Task: estimate the HSE06@PBE result for Cd3In2SiO8 (Cm, monoclinic).
Answer: calculated direct band gap 1.630 eV

Task: estimate the HSE06 result for KLiTa2O6 (R32, rhombohedral).
Answer: calculated direct band gap 3.940 eV

Q: What does HSE06@PBE give for SiC (P3m1, trigonal)?
A: The calculated direct band gap is 3.912 eV.
Measurements on SiC (cubic, F-43m) find a smallest direct gap of 6.0 eV (300 K).

Task: estimate the PBE0@PBE result for Ga2TeSe (P6_3mc, hexagonal) (+3% biaxial strain in the (0001) plane) (remark: doubtful: the step to a band edge, which was taken from another method's bands, may not hold here).
Answer: calculated direct band gap 0.514 eV
Experiment gives GaTe0.5Se0.5 (alloy, monoclinic, C2/m) a band gap of 1.8 eV (nanostructure, photoluminescence).

Task: estimate the PBE result for Mg3SnSi2N6 (P31m) (+2% biaxial strain in the (11-20) plane, other dimensions held).
Answer: calculated direct band gap 0.247 eV

Task: estimate the HSE06 result for In3GaP4 (Cm, monoclinic).
Answer: calculated direct band gap 1.590 eV
In the lab, In0.75Ga0.25P (P63mc) shows a band gap of 1.6 eV (nanostructure, 10 K, photoluminescence assigned to band-to-band emission).

Q: What does HSEsol give for a two-dimensional crystal of MoSSe?
A: The calculated direct band gap is 2.244 eV.

Q: What does HSE06@PBE give for a two-dimensional crystal of WTe2 (+3% uniaxial strain along a shortest lattice vector)?
A: The calculated direct band gap is 1.472 eV.

Task: estimate the GW (G0W0 from PBEsol) result for Li2SrSnS4 (I-42m, tetragonal) (at 2 GPa).
Answer: calculated direct band gap 3.921 eV
As measured, Li2SrSnS4 (I-42m) at ambient pressure has a band gap of 3.1 eV (powder, optical absorption edge).

Task: estimate the GW (G0W0 from PBE) result for zinc-blende CuCl (F-43m) (+2% uniaxial strain along [001], other dimensions held).
Answer: calculated direct band gap 1.640 eV
When unstrained CuCl (F-43m) is measured, the band gap is 3.4 eV.

Task: estimate the HSE06@PBE result for MgZn3O4 (Pm, monoclinic) (+1.5% shear strain between [100] and [001]).
Answer: calculated direct band gap 3.001 eV
Experimentally, MgZn3O4 (alloy, P63mc) has a band gap of 3.83 eV (film, optical absorption).

Task: estimate the HSE06@PBE result for LaYO3 (P3m1) (+1.5% biaxial strain in the (10-10) plane).
Answer: calculated direct band gap 6.246 eV

Q: What does vdW-DF-cx give for Pb8S7Se (P2/m, monoclinic)?
A: The calculated direct band gap is 0.396 eV.

Q: What does HSE06@PBE give for Cd2ZnS2Se (Imm2, orthorhombic)?
A: The calculated direct band gap is 1.753 eV.

Task: estimate the HSE06@PBE result for SnSi11 (Cm) (remark: doubtful: the step to a band edge, which was taken from another method's bands, may not hold here).
Answer: calculated direct band gap 0.926 eV

Task: estimate the PBEsol result for InGa4Al3N8 (Cm, monoclinic) (+1% uniaxial strain along [001]).
Answer: calculated direct band gap 1.715 eV

Task: estimate the GLLB-SC result for GeSiO4 (C2, monoclinic).
Answer: calculated direct band gap 7.699 eV

Q: What does LDA give for rocksalt GaN (Fm-3m, cubic) (+0.8% uniaxial strain along [111])?
A: The calculated direct band gap is 3.131 eV.
When unstrained GaN (hexagonal, P63mc) is measured, the band gap is 3.36 eV (300 K).

Task: estimate the PBE0@PBE result for YTaO4 (P-4m2).
Answer: calculated direct band gap 5.438 eV
As measured, YTaO4 (C2/c) has an optical gap of 5.0 eV (single crystal, absorption edge from Tauc plots of polarized transmittance).

Task: estimate the HSE06@PBE result for Si2GeO6 (C222, orthorhombic).
Answer: calculated direct band gap 6.452 eV

Q: What does LDA give for Mg3Zn3S5Se (P3m1)?
A: The calculated direct band gap is 1.631 eV.

Task: estimate the revPBE result for YSc2Al2N5 (R3m, rhombohedral) (-3% biaxial strain in the (0001) plane) (remark: doubtful: the gap is so narrow that the bands may be crossed or inverted).
Answer: calculated direct band gap 0.800 eV

Task: estimate the PBE0 result for CdTiO3 (Imma, orthorhombic).
Answer: calculated direct band gap 4.217 eV
Experiment gives CdTiO3 (Pnma) a band gap of 2.8 eV (powder, diffuse reflectance).

Task: estimate the PBEsol result for zincblende CdTe (on the lattice of HgTe).
Answer: calculated direct band gap 0.525 eV
Experimentally, unstrained CdTe (sphalerite, F-43m) has a band gap of 1.5 eV (at Γ).

Q: What does WC give for wurtzite InP?
A: The calculated direct band gap is 0.371 eV.
When InP (P63mc) is measured, the band gap is 1.42 eV (nanostructure, 300 K, photoluminescence).

Q: What does HSE06@PBE give for Pb2SSe (Amm2)?
A: The calculated direct band gap is 1.409 eV.
Measurements on PbS0.5Se0.5 (alloy, Fm-3m) find a band gap of 0.33 eV (300 K).

Q: What does vdW-DF-cx give for LaYAl2O6 (R32, rhombohedral) (+1.2% uniaxial strain along [11-20]) (remark: doubtful: the cells may differ in a second way, such as a distortion that only some of them made, so their differences needn't come from the stated change)?
A: The calculated direct band gap is 4.227 eV.

Q: What does PBE0 give for cubic InAs (F-43m, cubic)?
A: The calculated direct band gap is 0.519 eV.
Experimentally, it has a band gap of 0.36 eV.

Task: estimate the PBE result for cubic PbHfO3 (started as Pmmm).
Answer: calculated direct band gap 2.431 eV
As measured, PbHfO3 (perovskite, Pbam) has a band gap of 3.4 eV (optical measurement).

Task: estimate the r2SCANh result for CuSbPBr (P3m1, trigonal) (on the lattice of CuSbPI).
Answer: calculated direct band gap 0.845 eV

Task: estimate the PBE result for Ba3ReH7 (P63/mmc) (on the lattice of Ca3ReH7) (remark: doubtful: the gap is so narrow that the bands may be crossed or inverted).
Answer: calculated direct band gap 0.346 eV

Q: What does GW (G0W0 from PBE) give for Al2PAs (R3m, rhombohedral) (+1.5% uniaxial strain along [11-20])?
A: The calculated direct band gap is 2.825 eV.